Computed values

VWS4 in Amm2, on the lattice of NbWS4 by rVV10 -> D(E) averaged from about 0.2 eV below to about 0.2 eV above E$_F$ 0.310 states/eV per atom, degree of spin polarisation around E$_F$ -68.75 %, largest atomic spin magnetic moment 0.811 μB
cubic perovskite BaFeO$_3$, biaxially strained by +1.2% in the (111) plane by PBEsol+DMFT -> maximum long-time d-shell magnetic moment in the paramagnetic phase 3.834 μB, max. instantaneous d moment 3.987 μB
LuNi in Pm$\bar{3}$m, no. 221 by PET-OMat-S (machine-learned potential) -> average volume per atom 17.8 Å^3/atom
CoNiCuGa2 in P3m1 by HSE12s+SOC (remark: doubtful: the cell isn't fully relaxed) -> D(E) averaged from about 0.2 eV below to about 0.2 eV above E$_F$ 0.367 states/eV per atom
Sc$_2$In$_2$AlN$_5$ in R$\bar{3}$m, no. 166, at a pressure of 3 GPa by r2SCAN -> volume strain ε$_V$ -1.367 %
Zn4SeSPo2 in I-4, +1% uniaxial strain along [110] by HSE06 (remark: without LO-TO splitting) -> top zone-centre optical mode 274 cm^-1
Rb2ZrCl2I4 in C2/m, +1.5% biaxial strain in the (001) plane by HSE06 (remark: without LO-TO splitting) -> top zone-centre optical mode 304 cm^-1
YZr$_4$O$_9$ in P1, no. 1, at a pressure of 10 GPa by r²SCAN+D3(BJ) -> average volume per atom 11.6 Å^3/atom
Pb6CdSe7 in I4/mmm, -1% biaxial strain in the (110) plane by SCAN -> computed direct band gap 0.690 eV
In$_5$N$_2$PSb$_2$ in Imm2, no. 44 by HSE06 -> formation energy from the elements 0.12 eV per atom
MgPtZn in Amm2, no. 38 by r2SCAN -> intrinsic resistivity at 300 K 8.6 μΩ·cm
TaTiCo$_6$ in P4/mmm, no. 123 by HSE06 (remark: doubtful: it includes the strain energy of another functional's geometry) -> formation energy from the elements 0.21 eV per atom
CuRh$_2$ in P$\bar{3}$m1, no. 164 by LDA -> D(E) averaged from about 0.2 eV below to about 0.2 eV above E$_F$ 1.109 states/eV per atom, mean Fermi speed 3.993 10⁵ m/s
TiPtHg in P4/nmm, no. 129, applied [100]–[001] shear of +1.2% by r2SCAN -> mean nearest-neighbour distance 2.738 Å, minimum first-shell distance around Pt 2.622 Å, longest Pt bond length in the first coordination shell 2.972 Å
SrInGeH in P3m1, no. 156 by PBEsol (remark: doubtful) -> mean high-frequency relative permittivity 17.02, n$_{avg}$ (long-wavelength limit, mean over directions) 4.125
Y$_2$PbSnO$_6$ in R$\bar{3}$, no. 148, constrained to the La$_2$PbSnO$_6$ lattice by PBEsol -> mean nearest-neighbour distance 2.186 Å, ⟨d⟩ from the Y site to its 6 NNs 2.326 Å
tantalum monoxide in P4/nmm, no. 129, +2.4% axial strain along [001] at fixed cross-section by LDA -> D(E) averaged from about 0.2 eV below to about 0.2 eV above E$_F$ 0.622 states/eV per atom, mean Fermi speed 4.112 10⁵ m/s, E$_{strain}$ 6.549 meV per atom, longitudinal stress in uniaxial tension (+) or compression (−) 7.303 GPa
TiWS$_2$Se$_2$ in P$\bar{3}$m1, no. 164, at a pressure of 6 GPa by r²SCAN+D3(BJ) -> lowest q = 0 optical phonon frequency ν$_{opt}$ (minus sign if imaginary) 50.10 cm^-1
Zn$_2$TiGeO$_6$ in R3, no. 146 by PBE0+SOC -> computed direct band gap 5.561 eV
Pt3Al in Fm-3m by HSE06 -> D(E) averaged from about 0.2 eV below to about 0.2 eV above E$_F$ 0.395 states/eV per atom, mean Fermi speed 6.303 10⁵ m/s
2H-tantalum disulfide, -1.5% [11$\bar{2}$0] uniaxial strain by rVV10 -> average volume per atom 19.7 Å^3/atom; vs lab value: unstrained TaS2 (P63/mmc): volume = 19.18 Å³/atom (diffraction)
TiZrSb in I4/mmm by LDA -> D(E) averaged from about 0.4 eV below to about 0.4 eV above E$_F$ 0.960 states/eV per atom
Mg$_2$CdZnTe$_4$ in Cm, no. 8 by r2SCAN -> lowest q = 0 optical phonon frequency ν$_{opt}$ (minus sign if imaginary) 35.88 cm^-1, mean high-frequency relative permittivity 6.119, n$_{avg}$ (long-wavelength limit, mean over directions) 2.474
AgPt$_7$Ge$_2$ in Cm, no. 8 by optB88-vdW -> computed energy gap 0.00 eV
α-copper gallium oxide, +1.6% axial strain along [0001] at fixed cross-section by PBEsol -> ε(0) 10.8
Au$_4$Al in I4/m, no. 87 by optPBE-vdW -> formation energy from the elements -0.20 eV per atom
Ca$_8$SnGeP$_2$ in I4/mmm, no. 139, at a pressure of 3 GPa by LDA -> lowest q = 0 optical phonon frequency ν$_{opt}$ (minus sign if imaginary) 84.93 cm^-1
RbInS$_2$ in I4/mcm, no. 140 by PBEsol -> formation energy from the elements -0.95 eV per atom
InBr$_2$I in P6$_3$/mmc, no. 194, constrained to the GaBr$_2$I lattice by r2SCAN -> mean nearest-neighbour distance 2.807 Å, ⟨d⟩ from the In site to its 6 NNs 3.150 Å
NbVN in P31m, no. 157 by PBEsol -> average volume per atom 11.7 Å^3/atom
CsInBr$_3$ in Imm2, no. 44 by SG4 (remark: doubtful: it includes the strain energy of another functional's geometry) -> formation energy from the elements -1.26 eV per atom
silver(III) oxide in Fdd2, no. 43, +1.5% [001] uniaxial strain by SevenNet-l3i5+D3(BJ) (machine-learned potential) -> E$_{strain}$ 0.379 meV per atom, longitudinal stress in uniaxial tension (+) or compression (−) 0.578 GPa